Simulation summary

InGa3BP5 (R3m, rhombohedral), (11-20) plane strained biaxially by -2.25%, remaining dimensions unchanged
functional: hybrid DFT (HSE06)
computed band gap E_g: 0.91 eV

Cu2HgSnTe4 (I-42m), +3% biaxial strain in the (100) plane
functional: vdW-DF2
computed band gap E_g: 0.00 eV

ordered MgSe0.125Te0.875 (Fmm2, orthorhombic), (100) plane strained biaxially by -1.5%
functional: hybrid DFT (HSE06)
computed band gap E_g: 3.16 eV

C10H15N3O8 (P1), at 2 GPa
functional: HSE06+D3
computed band gap E_g: 5.72 eV

ordered BaMo0.5W0.5O3 (Fm-3m, cubic)
functional: DFT (PBEsol)
computed band gap E_g: 0.00 eV

ZnTl3AsSe4 (P1, triclinic), (001) plane strained biaxially by -0.5%
functional: TM
computed band gap E_g: 0.26 eV

Co4CdIn3 (P4/mmm), on the lattice of Co4ZnIn3
functional: DFT (PBEsol)
computed band gap E_g: 0.00 eV

MoZrSeTe3 (P3m1, trigonal)
functional: hybrid DFT (HSE06)
computed band gap E_g: 0.00 eV

rubidium lead trichloride (R-3c, rhombohedral), lattice fixed to that of RbPbBr3
functional: hybrid DFT (HSE06)
computed band gap E_g: 3.54 eV

La4Ti3O12 (R-3), -2% biaxial strain in the (11-20) plane
functional: hybrid DFT (HSE06)
computed band gap E_g: 4.37 eV
experimental value: unstrained La4Ti3O12 (R-3): band gap 3.95 eV (powder, diffuse reflectance onset)

ZrSe (P-62m)
functional: SCAN
computed band gap E_g: 0.00 eV

Li2CdTe2 (P21/m), at 0.5 GPa
functional: hybrid DFT (HSE06)
computed band gap E_g: 1.35 eV

NaLaRuH6 (F-43m, cubic)
functional: DFT (PBEsol)
computed band gap E_g: 2.20 eV

PtCo3 (Imm2, orthorhombic)
functional: DFT (PBEsol)
computed band gap E_g: 0.00 eV

InGaMgSe4 (R3m)
functional: hybrid DFT (HSE06)
computed band gap E_g: 0.49 eV

Mg2Sc2Ti (I4/mmm, tetragonal)
functional: OFR2
computed band gap E_g: 0.00 eV